* Sc3ZnO in Pm-3m, neutral O monovacancy (VO), 40-atom supercell, elemental reference states: DFT-PBEsol E_form 7.2 eV
* ordered Zr1.5Ti0.5V3Ir in R3m: BEEF-vdW mean atomic volume 16 Å3/atom
* ordered In0.5Ga1.5NAs in P3m1, neutral In monovacancy (VIn), 32 atoms/cell: rMS-RPBEl (remark: doubtful) total spin moment m_s of the cell 0.999 μB
* Ag7Al in P-1, neutral N interstitial defect (N(i)), 24 atoms/cell: DFT-PBEsol D(E) averaged from about 0.4 eV below to about 0.4 eV above E_F 0.270 states/eV per atom
* La3Te2S in P-3m1, neutral La interstitial, 24-atom cell, from the pure elements: vdW-DF-C09 (remark: doubtful: it includes the strain energy of another functional's geometry) E_form 3.6 eV
* Ta2CoAl3 in P63/mmc, (10-10) facet, 13.2-Å-thick slab: DFT-r2SCAN D(E) averaged from about 0.2 eV below to about 0.2 eV above E_F 0.597 states/eV per atom
* Ti2CuH2 in I4/mmm: r2SCAN+rVV10 enthalpy of formation -0.3 eV/atom
* 3R-silver gallium oxide, Ga-site Ru (RuGa), 1 of 7 replaced: DFT-PBEsol total spin moment m_s of the cell 1.074 μB
* Co2FeSi in Fm-3m: DFT (LDA) D(E) averaged from about 0.4 eV below to about 0.4 eV above E_F 1.263 states/eV per atom, spin polarization ratio near the Fermi energy -65.22 %, highest spin magnetic moment among all atomic sites 2.511 μB; vs observed: ordered moment = 2.6 μB (L2_1 full Heusler, for Fe, 300 K, XMCD at L2)
* HfAgCuIn, slab cut parallel to the (110) plane, ~14 Å thick, outermost Ag replaced by Au: DFT-HSE06 D(E) averaged from about 0.2 eV below to about 0.2 eV above E_F 0.292 states/eV per atom
* K2AsPH2 in P1: DFT-PBEsol (remark: doubtful: the cell and its end members may not have kept one structure) mixing energy relative to KPH and KAsH in the P1 structure 7.931 meV per atom
* Sr4SnO6 in R-3c, neutral H interstitial defect (H(i)), 44-atom supercell, elemental reference states: MACE-MPA-0 (machine-learned potential) E_form -0.1 eV